Task: estimate the PBEsol result for CsAgCdTe$_2$ in No. 119 (remark: doubtful).
Answer: low-frequency dielectric constant 13

Task: estimate the vdW-DF3-opt1 result for ordered Cd$_{0.25}$Hg$_{0.75}$S$_{0.75}$Te$_{0.25}$ in No. 160.
Answer: ΔE$_f$ -0.3 eV per atom

Task: estimate the r²SCAN result for CsKPdC$_2$ in No. 156 (remark: without LO-TO splitting).
Answer: top zone-centre optical mode 1862 cm-1

Q: What does r²SCAN give for Ag$_2$GeSeTe$_2$ in No. 36?
A: The volume per atom is 29 Å³/atom.

Q: What does optB86b-vdW give for SrIn$_5$ in No. 191?
A: The average DOS within approximately ±0.2 eV of the Fermi level is 0.474 states/eV per atom.

Task: estimate the PET-OMAD-S (machine-learned potential) result for PtAg3 in Pm-3m (+3% uniaxial strain along [111]).
Answer: volume per atom 16 Å³/atom

Task: estimate the MS-PBEl result for MnCd$_3$O$_4$ in No. 47.
Answer: magnetization M 0.0 Bohr magnetons per atom

Task: estimate the PET-OMat-S (machine-learned potential) result for KCdP in No. 187.
Answer: G$_{VRH}$ 17.31 GPa, Hill Young's modulus E$_H$ 43.19 GPa, C$_{11}$ 84.96 GPa, C$_{12}$ 31.05 GPa, C$_{13}$ 5.33 GPa and C$_{33}$ 36.44 GPa

Q: What does PBEsol give for BeTe in P42/mnm (-2% uniaxial strain along [110])?
A: The lowest zone-center optical phonon frequency (negative if imaginary) is 18.13 cm-1, the mean high-frequency relative permittivity is 7.176 and the static refractive index n(0) averaged over directions is 2.679.
Experiment gives unstrained BeTe (F-43m) an electronic permittivity of 6.9 and a refractive index of 2.65 (at 589 nm).

Task: estimate the r²SCAN result for Hg4SSe2Te in I-42m.
Answer: volume per atom 30 Å³/atom

Q: What does M08-SO give for TiSi$_3$C$_4$ in No. 38 (+2% biaxial strain in the (001) plane, other dimensions held)?
A: The computed direct gap E$_g$,dir is 5.077 eV.

Task: estimate the MACE-MPA-0 (machine-learned potential) result for CuScTe$_2$ in No. 160 (remark: without LO-TO splitting).
Answer: top zone-centre optical mode 244 cm-1

Q: What does r2SCAN+SOC give for BaCa$_2$Zn$_2$ in No. 65?
A: The volume per atom is 34 Å³/atom.

Task: estimate the rev-vdW-DF2 result for Sb$_4$AlNAs$_4$ in No. 82 (remark: without LO-TO splitting).
Answer: top zone-centre optical mode 356 cm-1

Q: What does PET-OMat-S (machine-learned potential) give for Zn6S2Se3Te in P3m1?
A: The C$_{44}$ is 21.52 GPa, the Poisson's ratio from the Hill-averaged bulk and shear moduli is 0.301, the longitudinal sound speed in the polycrystalline material is 4.303 km/s, the polycrystalline transverse sound velocity is 2.297 km/s and the Θ$_D$ (elastic) is 267.1 K.

Q: What does r²SCAN give for tetragonal scheelite BiVO$_4$ (-1% biaxial strain in the (001) plane)?
A: The computed band gap is 2.4 eV.

Task: estimate the SevenNet-0 (machine-learned potential) result for Mn$_3$PtC in No. 115 (remark: doubtful).
Answer: ΔE$_f$ -0.1 eV per atom

Q: What does r2SCAN+D3(BJ)-ATM give for FrAgCu$_2$Te$_2$ in No. 12?
A: The volume per atom is 36 Å³/atom.

Task: estimate the r²SCAN result for Ba$_2$CuO$_2$F in No. 166.
Answer: lattice parameter a 4.224 Å, c-axis length 25.07 Å, mass per unit volume 5.006 g/cm³, mean nearest-neighbour (NN) spacing 2.235 Å, shortest Cu–neighbor distance in the first coordination shell 1.790 Å and longest Cu bond length in the first coordination shell 1.790 Å

Task: estimate the GW (G0W0 from r2SCAN) result for Cl in No. 14 (at 3 GPa).
Answer: computed direct gap E$_g$,dir 4.393 eV

Q: What does HISS give for RbLiTeI6 in P312?
A: The compression modulus is 9 GPa.

Q: What does r2SCAN+D3(BJ) give for SrN$_3$Br in No. 11?
A: The low-frequency dielectric constant is 8.

Task: estimate the r²SCAN result for CrCo$_4$ in No. 87 (remark: doubtful).
Answer: magnetization M 0.9 Bohr magnetons per atom

Task: estimate the HSE06+D3(BJ) result for ZrMo2O8 in P-3m1.
Answer: ΔE$_f$ -2.4 eV per atom